## Ti4CuN2 (R-3m, No. 166)
HSE06 results
calculated band-gap energy: 0.00 eV

## Li2Sr3Bi4O12 (P1, No. 1), no spin
r2SCAN results
calculated band-gap energy: 0.89 eV

## ordered ZnGe0.5Si0.5N2 (P21, No. 4)
HSE06 results
calculated band-gap energy: 4.16 eV

## Sr4HfSn5O16 (Cm, No. 8)
r2SCANh results
calculated band-gap energy: 3.59 eV

## Bi2MgTiO6 (R3, No. 146)
HSE06 results
calculated band-gap energy: 3.89 eV

## AgMg2InS4 (Cmmm, No. 65)
HSE06 results
calculated band-gap energy: 0.73 eV

## wurtzstannite Cu2ZnGeS4
HSE06 results
calculated band-gap energy: 1.76 eV
measured: band gap 2.2 eV (orthorhombic)

## BiMgO3 (R3, No. 146)
HSE06 results
calculated band-gap energy: 2.00 eV

## Ca3Si2O6(OH)2·2H2O (Cc, No. 9)
DD-RSH-CAM results
calculated band-gap energy: 8.96 eV

## Y3InO6 (P1, No. 1)
DD-r2SCANH with spin-orbit coupling results
calculated band-gap energy: 5.92 eV
measured: Y1.5In0.5O3 (alloy, Ia-3): band gap 4.7 eV (film, UV-vis transmission)

## Lu12Ta3ReO28 (C2, No. 5)
HSE06 results
calculated band-gap energy: 2.15 eV

## TlAg15Ga16Se24S8 (P1)
HSE06 results
calculated band-gap energy: 1.37 eV

## PmAg3Te3 (R-3, No. 148)
HSE06 results
remark: 4f levels left out
calculated band-gap energy: 1.75 eV

## GaZr31N32 (Pm-3m)
r2SCAN results
calculated band-gap energy: 0.00 eV

## ordered AgAlSe1.5S0.5 (C2, No. 5)
DD-r2SCANH with spin-orbit coupling results
calculated band-gap energy: 2.99 eV

## ZrS3 (P21/m, No. 11)
HSE06 results
calculated band-gap energy: 1.99 eV
measured: optical gap 2.2 eV (ZrSe3 type, optical absorption)